We ran DFT (r2SCAN) on tetragonal CuPt4Ir3 [No. 123] and found that its B0 is 286 GPa.
We ran DFT (r2SCAN) on pyrite-type silicon diphosphide and found that its B0 is 120 GPa. Measurements on SiP2 (phase not stated) find a bulk modulus of 128.4 GPa (298 K).
We ran DFT (r2SCAN) on monoclinic Al5IrTi2 [No. 12] and found that its B0 is 140 GPa.
When orthorhombic GaAg7 [No. 69] is calculated with PET-OMAD-S (machine-learned potential), the B0 is 110 GPa.
We ran hybrid DFT (HSE06) on tetragonal BiSnGa [No. 107] and found that its B0 is 54 GPa.
When triclinic Na3BrI2 [No. 1] (P1 ordering, 50% unlike pairs) is calculated with MACE-MPA-0 (machine-learned potential), the B0 is 12 GPa.
When orthorhombic Sn8AuNi [No. 21] is calculated with DFT (PBEsol), the B0 is 67 GPa.
When K2AcBiTe4 [P2/m] is calculated with PET-MAD-S 1.6 (machine-learned potential), the B0 is 25 GPa.
We ran PET-OMat-S (machine-learned potential) on tetragonal HgNi2Sc3 [No. 123] and found that its B0 is 93 GPa.
When tetragonal niobium(II) oxide (NbO) [No. 129] is calculated with SevenNet-0 (machine-learned potential) (remark: doubtful: the cell is unstable against strain in DFT), the B0 is 209 GPa.
We ran DFT (PBEsol) on rhombohedral ScTi2N [No. 166] (lattice parameters set to Ti2GaN values) and found that its B0 is 183 GPa.
We ran hybrid DFT (HSE06) on V4Pt [Fmmm] (at 12 GPa) and found that its B0 is 275 GPa.
We ran DFT (r2SCAN) on orthorhombic aluminum orthoarsenate (AlAsO4) [No. 20] and found that its B0 is 15 GPa. In the lab, AlAsO4 (low-quartz type, P3121) shows a bulk modulus of 36 GPa (single crystal, single-crystal X-ray diffraction in diamond-anvil cell).
We ran PET-OMAD-S (machine-learned potential) on orthorhombic Hg2BeSSe2 [No. 44] and found that its B0 is 61 GPa.
When trigonal Al2NbV3N2 [No. 156] is calculated with PET-MAD-S 1.6 (machine-learned potential), the B0 is 160 GPa.
We ran MACE-MPA-0 (machine-learned potential) on hexagonal Zr8Ti [No. 191] and found that its B0 is 91 GPa.
We ran DFT (PBEsol) on tetragonal GaHg2NaS4 [No. 121] (lattice parameters set to AgHg2GaS4 values) and found that its B0 is 65 GPa.
When WMo [Fd-3m] is calculated with EAM (force field), the B0 is 291 GPa.
We ran hybrid DFT (HSE06) on trigonal Fr3HCl2 [No. 164] and found that its B0 is 11 GPa.
We ran PET-MAD-S 1.6 (machine-learned potential) on orthorhombic Sn3Cu12Sb [No. 42] and found that its B0 is 108 GPa.
We ran MACE-MPA-0 (machine-learned potential) on Na2ZrTeO6 [R-3] and found that its B0 is 116 GPa.
When cubic Ba2NaO6Cl [No. 225] is calculated with DFT (PBEsol), the B0 is 95 GPa.
When hexagonal Zr3MgC2 [No. 194] is calculated with PET-OMat-S (machine-learned potential), the B0 is 103 GPa.
When tetragonal TaYN2O [No. 99] (at 10 gigapascals) is calculated with DFT (PBEsol), the B0 is 201 GPa.
We ran MACE-MPA-0 (machine-learned potential) on Nb8Fe [Fmmm] and found that its B0 is 181 GPa.
When CoAuCuIn3 [P-3m1] is calculated with MACE-MPA-0 (machine-learned potential), the B0 is 74 GPa.
When HfZr3Co4Fe4In4 [P-43m] is calculated with DFT (PBEsol), the B0 is 176 GPa.
When Ni3AuZn [C2/c] is calculated with PET-OMat-S (machine-learned potential), the B0 is 164 GPa.
When trigonal KCsGe2Sb2 [No. 156] is calculated with PET-OMat-S (machine-learned potential), the B0 is 23 GPa.
When tetragonal MgCr4 [No. 87] (lattice parameters set to Cr4Al values) is calculated with DFT (r2SCAN), the B0 is 232 GPa.
We ran DFT (r2SCAN) on NbPt [R-3m] and found that its B0 is 231 GPa.
We ran WC on Cd3BN3 [P4/mmm] and found that its B0 is 121 GPa.